[LDA] GeS, sheet: ionization potential = 4.7 eV
[GGA-PBE] TaNbN2 [Ama2]: energy relative to the P-6m2 order with 25% unlike pairs = -0.067 meV/atom
[SevenNet-l3i5 (machine-learned potential)] Na2NiO2 [P-3m1]: volume = 17 Å³ per atom [experiment: Na2NiO2 (Cmc21): volume = 11.84 Å³/atom (diffraction)]
[LDA] LaSb2As3 [P-6m2], +1.5% biaxial (10-10) strain at constant perpendicular cell length: density of states within about 0.2 eV of the Fermi level = 0.384 states/eV per atom, energy relative to the unstrained cell = 5.510 meV/atom, mean in-plane stress, positive in tension = 2.310 GPa
[MACE-MPA-0 (machine-learned potential)] NiCuAl2 [P4/mmm], (110) biaxial strain, ε = -4.5% (remark: without LO-TO splitting): highest zone-center phonon frequency = 401 cm⁻¹
[r²SCAN] TaCu [P4/mmm]: volume = 15 Å³ per atom
[GGA-PBE] Y2ZnO4 [R3m]: formation energy = -2.8 eV per atom
[MACE-MPA-0 (machine-learned potential)] AgCu2Ga [P4/mmm], +2% biaxial strain in the (001) plane (remark: doubtful: it relaxed to a cell whose proportions differ from the given one's by over 8%): energy relative to the unstrained cell = 1.734 meV/atom, mean in-plane stress, positive in tension = 1.030 GPa
[r²SCAN] KNaNiF4 [Fmm2], (001) biaxial strain, ε = -1.5%: mean electron effective mass = 4.80 electron masses
[RPBE] perovskite MgCNi3: computed band gap = 0.0 eV [experiment: band gap = 0 eV (a metal, no gap)]
[HSEsol] clinoenstatite (MgSiO3), (010) biaxial strain, ε = +1.6%: computed band gap = 6.5 eV [experiment: unstrained MgSiO3 (enstatite, Pbca): band gap = 8.8 eV (300 K, normal-incidence specular reflectance)]
[MACE-MPA-0 (machine-learned potential)] MnFe6Pt [P4/mmm]: formation energy = 0.0 eV per atom